First-principles data

GaAl3N3P (P3m1, no. 156)
functional: PET-OMAD-S (machine-learned potential)
mean atomic volume: 12.7 Å³ per atom

Au2Cu2InSn3 (P3m1)
functional: MACE-MPA-0 (machine-learned potential)
mean atomic volume: 21.4 Å³ per atom

Hf2ZrSnO8 (P1, no. 1)
functional: DFT-r2SCAN
mean atomic volume: 11.7 Å³ per atom

TaSiC2 (P63mc, no. 186)
functional: DFT-PBEsol
mean atomic volume: 12.2 Å³ per atom

WMoO6 (Amm2, no. 38)
functional: rVV10
mean atomic volume: 12.8 Å³ per atom

Mg2Y3Lu (C2, no. 5)
functional: DFT-PBEsol
mean atomic volume: 27.7 Å³ per atom

Sn2BiNbO6 (R3)
functional: r2SCAN+rVV10
mean atomic volume: 17.5 Å³ per atom

InAu2BiSb2 (R3m)
functional: DFT-PBE
mean atomic volume: 27.3 Å³ per atom

nickel diarsenide (Fm-3m, no. 225)
functional: PET-OMat-S (machine-learned potential)
mean atomic volume: 17.0 Å³ per atom
experimental value: NiAs2 (Pnnm): volume = 16.29 Å³/atom (diffraction)

Zn2TeSe (P-4m2)
functional: DFT-PBE
mean atomic volume: 26.5 Å³ per atom

Li4H8O4I2BrCl (Pm, no. 6)
functional: DFT-PBEsol
mean atomic volume: 13.3 Å³ per atom

CsRb2Ga9 (I-4m2, no. 119)
functional: DFT-PBE
mean atomic volume: 26.7 Å³ per atom